DFT results

Compound, Symmetry, lab value, Method, Result
Mo₁₅S₁₉ (molybdenum sulfide), P6₃/m, volume = 20.46 Å³/atom (diffraction), DFT (r2SCAN), atomic volume 20.8 Å³ per atom
Fe6InRh5O18, P3, -, r2SCAN+U, bulk modulus B_0 225 GPa
Ga₂CrO₅ (gallium chromium oxide), P2/m, -, r2SCAN+U+rVV10, atomic volume 10.5 Å³ per atom
ZnBe₅N₄ (zinc beryllium nitride), R3m, -, DFT (r2SCAN), mass per unit volume 3.70 g/cc; energy above the convex hull of competing phases 62 meV per atom; E_coh per atom 4.92 eV atom⁻¹